First-principles data

Co3Ni4Si4 (space group P3m1)
functional: MACE-MPA-0 (machine-learned potential)
C44: 50.89 GPa
Hill-averaged Poisson ratio: 0.358
longitudinal sound speed in the polycrystalline material: 6.383 km/s
polycrystalline shear wave velocity: 2.999 km/s
Debye temperature (elastic): 446.1 K

MnNi2SnS6 (space group Cm), +1.5% (001) biaxial strain
functional: LDA
computed electronic band gap: 0.00 eV

Al3GaBi4 (space group P-43m), -0.5% biaxial strain in the (001) plane
functional: PBE
strain energy: 0.262 meV atom⁻¹
average in-plane stress (tensile positive): -0.275 GPa

NbNi9Ga2 (space group P4/mmm)
functional: WC
remark: doubtful
average DOS within approximately ±0.4 eV of the Fermi level: 0.537 states/eV per atom

HfMoSi2C4 (space group P3m1), -3% (0001) biaxial strain
functional: PET-OMat-S (machine-learned potential)
strain energy: 26.93 meV atom⁻¹
average in-plane stress (tensile positive): -12.11 GPa

NbSSe (space group P6_3mc), lattice fixed to that of MoSSe
functional: PBE+D3(BJ)
C33: 90.80 GPa
C44: 3.13 GPa
Hill-averaged Poisson ratio: 0.353

γ-Li3AsO4 (space group Pnma)
functional: PBE
computed Eg^dir: 4.157 eV

GeSc2Te4 (space group I-4m2)
functional: PET-OMAD-S (machine-learned potential)
ΔHf: -0.82 eV per atom

CdCl2, two-dimensional crystal, in-plane uniaxial ε = +2%, ⊥ shortest lattice translation
functional: PBEsol
remark: without LO-TO splitting
ω_max(Γ): 231 cm⁻¹

BaSrHf2O6 (space group P4/mmm), [001] axis strained uniaxially by +1%
functional: PBEsol
remark: doubtful
directionally averaged hole effective mass (harmonic mean): 1.228 mₑ

Zn3S2Se (space group P3m1), +2.4% biaxial strain in the (11-20) plane
functional: PBE
lattice strain perpendicular to the (11-20) planes: -1.554 %

InAl2P2Sb (space group P3m1)
functional: GW (G0W0@PBE)
computed electronic band gap: 1.25 eV

α-KBH4 (space group F-43m), [110] axis strained uniaxially by +2%
functional: WC
remark: doubtful
electron effective mass m*: 0.66 mₑ

SnZrSe4 (space group I-4), +1% (001) biaxial strain
functional: r2SCAN
a: 6.082 Å
lattice parameter c: 10.78 Å
mass density: 4.380 g/cm3
⟨dNN⟩: 2.547 Å
min. Se–1NN distance: 2.547 Å
d_max from Se to its first coordination shell: 2.550 Å

SnGe2Sb2Se6 (space group R3m)
functional: r2SCAN+rVV10
average DOS within approximately ±0.4 eV of the Fermi level: 0.165 states/eV per atom

GaCoO3 (space group Pm-3m)
functional: SevenNet-l3i5 (machine-learned potential)
bulk elastic modulus: 198 GPa

TiNb3Ru8Al4 (space group R-3m), -1.2% (0001) biaxial strain
functional: PET-OMat-S (machine-learned potential)
strain energy: 5.148 meV atom⁻¹
average in-plane stress (tensile positive): -4.738 GPa

PbSnI6 (space group R3)
functional: PBEsol+D3
directionally averaged hole effective mass (harmonic mean): 1.083 mₑ

In6P2AsSb3 (space group Pmm2)
functional: PET-OMAD-S (machine-learned potential)
VRH shear modulus G: 21.94 GPa
Hill-averaged Young's modulus: 57.26 GPa
Hill-averaged Poisson ratio: 0.305
calculated Vickers hardness (empirical relation): 3.313 GPa
longitudinal sound speed in the polycrystalline material: 3.786 km/s
polycrystalline shear wave velocity: 2.006 km/s

Mg3SnSe2Te2 (space group Pmmm), [001] axis strained uniaxially by +2.25%
functional: PBE
average volume per atom: 26.5 Å3/atom

PbGa (space group R-3m)
functional: PET-MAD-S 1.6 (machine-learned potential)
relative energy vs. the I-4m2 polymorph: 7.22 meV atom⁻¹

NiSi2 (space group I4/mmm)
functional: r2SCAN
average volume per atom: 12.5 Å3/atom
measured: NiSi2 (Fm-3m): volume 13.17 Å³/atom (diffraction)

YbScSi2 (space group Amm2)
functional: MACE-MPA-0 (machine-learned potential)
VRH shear modulus G: 49.62 GPa
Hill-averaged Young's modulus: 121.4 GPa
Hill-averaged Poisson ratio: 0.223
longitudinal sound speed in the polycrystalline material: 4.978 km/s
polycrystalline shear wave velocity: 2.971 km/s
Debye temperature (elastic): 359.2 K

InGaAl2Se6 (space group R3)
functional: MACE-MPA-0 (machine-learned potential)
min. optical phonon freq. at Γ (imag. as negative): 38.11 cm⁻¹

SnBiSbTe4, two-dimensional crystal, ΔL/L0 = +3% along the in-plane direction orthogonal to a shortest lattice vector, other dimensions clamped
functional: LDA
E_vac − E_VBM: 5.33 eV

ZrSi2O6 (space group C222)
functional: PBEsol
a: 5.188 Å
lattice parameter b: 9.919 Å
lattice parameter c: 6.011 Å
mass density: 2.613 g/cm3
⟨dNN⟩: 1.660 Å
min. Si–1NN distance: 1.621 Å

YLuSi2O7 (space group C2), at 3 GPa
functional: PBEsol
remark: without LO-TO splitting
ω_max(Γ): 1085 cm⁻¹

In3AlP2As2 (space group Pm)
functional: HSE06
computed electronic band gap: 1.25 eV

Ag (space group Fm-3m)
functional: r2SCAN
Hill-averaged Poisson ratio: 0.367
longitudinal sound speed in the polycrystalline material: 3.750 km/s
polycrystalline shear wave velocity: 1.716 km/s
Debye temperature (elastic): 222.7 K
measured: Poisson's ratio 0.37 (fcc, annealed), longitudinal speed of sound 3.83 km/s, transverse speed of sound 1.61 km/s (polycrystal, 295 K), Debye temperature 216 K (single crystal, from elastic constants, from literature single-crystal elastic constants)

TaN (space group P6_3/mmc), -1.5% (11-20) biaxial strain
functional: SevenNet-l3i5 (machine-learned potential)
strain energy: 8.346 meV atom⁻¹
average in-plane stress (tensile positive): -8.158 GPa

Li2TiTa (space group Pmm2)
functional: RPBE
average DOS within approximately ±0.2 eV of the Fermi level: 0.679 states/eV per atom
average Fermi velocity: 4.118 10⁵ m/s

alpha-quartz SiO2 (space group P3_221), [0001] axis strained uniaxially by +1%
functional: PW91
remark: doubtful
directionally averaged hole effective mass (harmonic mean): 4.032 mₑ